Pt$_5$Rh$_3$ (space group I4/mmm) was studied in revPBE (remark: doubtful: the average over energy may be far from the value at the Fermi level itself, and can even change the other way), where its average DOS within approximately ±0.4 eV of the Fermi level equals 1.570 states/eV per atom. Within revPBE, a neutral C monovacancy (V$_{\mathrm{C}}$) in Ti$_3$CN$_2$ (space group P$\bar{3}$m1) (24-atom cell) is found to have an average DOS within approximately ±0.4 eV of the Fermi level of 0.396 states/eV per atom. Within DFT-PBEsol, a neutral N monovacancy (V$_{\mathrm{N}}$) in tungsten mononitride (WN) (space group P6$_3$mc) (36-atom cell) is found to have an average DOS within approximately ±0.4 eV of the Fermi level of 0.649 states/eV per atom. Within DFT-r2SCAN, NiFe (space group Fmmm) is found to have an average DOS within approximately ±0.4 eV of the Fermi level of 0.723 states/eV per atom, a DOS spin polarization near E$_F$ of -62.74 % and a largest local magnetic moment (spin contribution) of 2.927 μB. As measured, NiFe (alloy, Fm-3m) has an ordered moment of 2.6 μB (for Fe, neutron diffuse scattering). Ag$_3$Ir (space group Pm$\bar{3}$m) was studied in DFT-r2SCAN, where its average DOS within approximately ±0.4 eV of the Fermi level equals 0.725 states/eV per atom. Zr$_4$CN$_3$ (space group P2/m) was studied in DFT-r2SCAN, where its average DOS within approximately ±0.4 eV of the Fermi level equals 0.261 states/eV per atom. Ta$_2$W$_2$MoN$_5$ (space group P3m1) was studied in BLYP, where its average DOS within approximately ±0.4 eV of the Fermi level equals 0.416 states/eV per atom. Within DFT-r2SCAN, a neutral C interstitial in ZrNbC2 (space group R-3m) (28-atom cell) is found to have an average DOS within approximately ±0.4 eV of the Fermi level of 0.252 states/eV per atom. Within DFT-PBEsol, a neutral W monovacancy (V$_{\mathrm{W}}$) in WRuSi (space group P31m) (27-atom cell) (remark: doubtful: the average over energy may be far from the value at the Fermi level itself, and can even change the other way) is found to have an average DOS within approximately ±0.4 eV of the Fermi level of 0.794 states/eV per atom. Within DFT-PBEsol, CuGaAl (space group F$\bar{4}$3m) is found to have an average DOS within approximately ±0.4 eV of the Fermi level of 0.281 states/eV per atom. Within DFT-r2SCAN, ordered In$_{0.75}$Ga$_{0.25}$Te$_{0.75}$Se$_{0.25}$ (space group Immm) is found to have an average DOS within approximately ±0.4 eV of the Fermi level of 0.384 states/eV per atom. Mn substituting for Mo in Mo (space group Im-3m) (1 in 32) was studied in DFT-PBE, where its average DOS within approximately ±0.4 eV of the Fermi level equals 0.683 states/eV per atom, its DOS spin polarization near E$_F$ equals 7.97 %, its net spin magnetization integrated over the cell equals 2.645 μB and its largest local magnetic moment (spin contribution) equals 2.600 μB.